DFT results

MgBeSe2 (I-42d) was studied in r²SCAN+rVV10, where its r2SCAN full-QHA average linear CTE at 300 K equals 7.2 ×10⁻⁶ K⁻¹ and its percentage of the positive CTE contribution offset by negative-Grüneisen modes at 300 K (r2SCAN) equals 12 %.

Within r²SCAN, AlSi2As (#156) is found to have a r2SCAN full-QHA average linear CTE at 300 K of 3.6 ×10⁻⁶ K⁻¹ and a percentage of the positive CTE contribution offset by negative-Grüneisen modes at 300 K (r2SCAN) of 26 %.

Within r²SCAN, 3R-CuAlO2 is found to have a r2SCAN full-QHA average linear CTE at 300 K of 6.6 ×10⁻⁶ K⁻¹, a percentage of the positive CTE contribution offset by negative-Grüneisen modes at 300 K (r2SCAN) of 0.00 % and a ratio of lattice thermal conductivity to coefficient of linear thermal expansion at 300 K (r2SCAN) of 9.69 MW/m. Measurements on it find a linear thermal expansion coefficient of 11 10⁻⁶/K (delafossite, along a).

β-Lu2Si2O7 was studied in r²SCAN, where its r2SCAN full-QHA average linear CTE at 300 K equals 2.0 ×10⁻⁶ K⁻¹, its percentage of the positive CTE contribution offset by negative-Grüneisen modes at 300 K (r2SCAN) equals 34 % and its adiabatic-to-isothermal elastic relaxation strength at 300 K with the r2SCAN meta-GGA equals 0.73 parts per thousand. When it is measured, the linear thermal expansion coefficient is 5.4 10⁻⁶/K (polycrystal, 295 to 1523 K, dilatometry up to 1250 °C).

Within r²SCAN, ThC2 (I4/mmm) is found to have a r2SCAN full-QHA average linear CTE at 300 K of 7.6 ×10⁻⁶ K⁻¹, a percentage of the positive CTE contribution offset by negative-Grüneisen modes at 300 K (r2SCAN) of 0.00 % and a mean (∂P/∂T)_V (300–1000 K, r2SCAN) of 3.48 MPa/K. Experiment gives ThC2 (α, C2/c) a linear thermal expansion coefficient of 8.46 10⁻⁶/K.

Within r²SCAN, ScTiCoZn (#216) is found to have a r2SCAN full-QHA average linear CTE at 300 K of 10.6 ×10⁻⁶ K⁻¹, a percentage of the positive CTE contribution offset by negative-Grüneisen modes at 300 K (r2SCAN) of 0.00 % and an estimated high-temperature product of volumetric thermal expansion coefficient and isothermal bulk modulus (r2SCAN) of 3.41 MPa/K.

Within r²SCAN, spinel MgRh2O4 is found to have a r2SCAN full-QHA average linear CTE at 300 K of 4.6 ×10⁻⁶ K⁻¹, a percentage of the positive CTE contribution offset by negative-Grüneisen modes at 300 K (r2SCAN) of 7 % and a ratio of lattice thermal conductivity to coefficient of linear thermal expansion at 300 K (r2SCAN) of 12.32 MW/m.

UB2 (P6/mmm) was studied in r²SCAN, where its r2SCAN full-QHA average linear CTE at 300 K equals 5.3 ×10⁻⁶ K⁻¹ and its percentage of the positive CTE contribution offset by negative-Grüneisen modes at 300 K (r2SCAN) equals 0.00 %.

Within r²SCAN, calcite-type TiBO3 (#167) is found to have a r2SCAN full-QHA average linear CTE at 300 K of 5.8 ×10⁻⁶ K⁻¹ and a percentage of the positive CTE contribution offset by negative-Grüneisen modes at 300 K (r2SCAN) of 1 %.

Within r²SCAN, CaWN2 (#194) is found to have a r2SCAN full-QHA average linear CTE at 300 K of 5.2 ×10⁻⁶ K⁻¹, a percentage of the positive CTE contribution offset by negative-Grüneisen modes at 300 K (r2SCAN) of 0.00 % and a ratio of lattice thermal conductivity to coefficient of linear thermal expansion at 300 K (r2SCAN) of 12.84 MW/m.

Eu2Cu9In8 (#166) was studied in r²SCAN, where its r2SCAN full-QHA average linear CTE at 300 K equals 23.4 ×10⁻⁶ K⁻¹, its percentage of the positive CTE contribution offset by negative-Grüneisen modes at 300 K (r2SCAN) equals 0.00 % and its Eα² at 300 K (Young's modulus E, mean linear CTE α from r2SCAN) equals 44.4 J/(m³ K²).

Within r²SCAN, ε-TiO is found to have a r2SCAN full-QHA average linear CTE at 300 K of 6.9 ×10⁻⁶ K⁻¹ and a percentage of the positive CTE contribution offset by negative-Grüneisen modes at 300 K (r2SCAN) of 0.00 %. When TiO (cubic NaCl type, Fm-3m) is measured, the linear thermal expansion coefficient is 7.6 10⁻⁶/K.

Within r²SCAN, MgAl2S4 (#82) is found to have a r2SCAN full-QHA average linear CTE at 300 K of 6.5 ×10⁻⁶ K⁻¹ and a percentage of the positive CTE contribution offset by negative-Grüneisen modes at 300 K (r2SCAN) of 5 %.

Within r²SCAN, TbB3O6 (C2/c) is found to have a r2SCAN full-QHA average linear CTE at 300 K of 8.9 ×10⁻⁶ K⁻¹, a percentage of the positive CTE contribution offset by negative-Grüneisen modes at 300 K (r2SCAN) of 0.00 %, a minimum principal CTE α_min at 300 K (r2SCAN) of -2.6 ×10⁻⁶ K⁻¹, a maximum directional CTE α_max (r2SCAN, 300 K) of 18.0 ×10⁻⁶ K⁻¹ and a thermal expansion coefficient along the axis of lowest expansion at 300 K calculated with r2SCAN of -2.6 ×10⁻⁶ K⁻¹.

Within r²SCAN, V2CrGa (#216) is found to have a r2SCAN full-QHA average linear CTE at 300 K of 11.2 ×10⁻⁶ K⁻¹ and a percentage of the positive CTE contribution offset by negative-Grüneisen modes at 300 K (r2SCAN) of 0.00 %.

AlWO4 (#12) was studied in r²SCAN, where its r2SCAN full-QHA average linear CTE at 300 K equals 4.0 ×10⁻⁶ K⁻¹, its percentage of the positive CTE contribution offset by negative-Grüneisen modes at 300 K (r2SCAN) equals 2 % and its ratio of lattice thermal conductivity to coefficient of linear thermal expansion at 300 K (r2SCAN) equals 8.34 MW/m.